Simulation summary

We ran PBE+D4 on tetragonal ordered Cs0.5Rb0.5Cl0.75Br0.25 (P4mm, #99) and found that its E_f is -2.0 eV per atom. When Ga2PAs (P-4m2) (on the lattice of In2PAs) is calculated with GGA-PBEsol, the mean nearest-neighbor separation is 2.576 Å and the average distance from the Ga site to its 4 nearest neighbors is 2.590 Å. When tetragonal ordered Mg0.625Cd0.375S (P-4, #81) (uniaxial [100] strain of +1%, laterally clamped) is calculated with HSE06@PBE, the calculated bandgap energy is 3.4 eV. When hexagonal cadmium(II) telluride is calculated with r²SCAN (remark: without LO-TO splitting), the highest phonon wavenumber at q = 0 (without LO–TO splitting) is 142 cm⁻¹. In experiments on CdTe (F-43m), the highest zone-centre phonon is 141 cm⁻¹ (Raman scattering).